Calculated properties

Q: What does PBEsol give for CdFeO2 (P4/mmm) (at 3 GPa)?
A: The D(E) averaged from about 0.2 eV below to about 0.2 eV above E_F is 0.504 states/eV per atom, the mean carrier speed at the Fermi energy is 3.609 10⁵ m/s, the electron spin polarization in an energy window around E_F is -62.44 % and the max. atomic spin moment m_s is 2.853 μB.

Q: What does PBEsol give for β-Si3N4?
A: The theoretical direct band gap is 4.351 eV.
In the lab, Si3N4 (cubic spinel, Fd-3m) shows a band gap of 4.8 eV (powder, soft X-ray absorption and emission spectroscopy).

Q: What does PBEsol give for anti-ReO3 Cu3N (-3.6% [001] uniaxial strain)?
A: The lowest zone-center optical phonon frequency (negative if imaginary) is 81.82 cm-1.

Q: What does LDA give for α-MnTe (P63/mmc, No. 194) ((0001) in-plane biaxial strain of -3%, no out-of-plane cell relaxation) (remark: doubtful)?
A: The D(E) averaged from about 0.2 eV below to about 0.2 eV above E_F is 0.297 states/eV per atom.

Q: What does LDA give for PtCo2Si6 (Immm, No. 71) (-2.25% biaxial strain parallel to (100))?
A: The theoretical E_g is 0.0 eV.

Task: estimate the PBE result for Na3H6TaO7 (R3, No. 146) (+2.4% biaxial strain parallel to (0001)).
Answer: a-axis lattice constant 8.960 Å, length of lattice vector c 7.860 Å, density ρ 3.354 g/cm3, mean nearest-neighbour (NN) spacing 1.466 Å, shortest bond length from Na to its first coordination sphere 2.351 Å and longest Na–neighbour distance in the first coordination sphere 2.603 Å

Task: estimate the PBEsol result for InAuSr4N2 (Amm2, No. 38) (+1.2% [100] uniaxial strain).
Answer: elastic strain energy 0.840 meV/atom and uniaxial stress σ (positive in tension) 1.004 GPa

Q: What does PBE+D3(BJ) give for NbMo3S8 (Pm)?
A: The density ρ is 4.967 g/cm3, the mean nearest-neighbour (NN) spacing is 2.419 Å, the a-axis lattice constant is 5.645 Å, the b is 3.203 Å, the length of lattice vector c is 11.90 Å and the conventional unit cell angle β is 98.19 °.